## HgPb4S5 (R-3m)
r2SCAN+rVV10 results
formation energy per atom: -0.61 eV atom⁻¹

## AlCu4GaScTi (P4/mmm, No. 123)
rMS-RPBEl results
V/N: 14.1 Å³/atom

## MgLiVO4 (Cmcm)
LDA+U results
calculated direct gap Eg,dir: 3.612 eV
experimental value: band gap = 3.43 eV (powder, UV-Vis diffuse reflectance)

## ordered Cd0.75Zn0.25Te0.75S0.25 (Pmm2, No. 25), uniaxially strained by +2% along [001]
TASK results
calculated Eg: 1.57 eV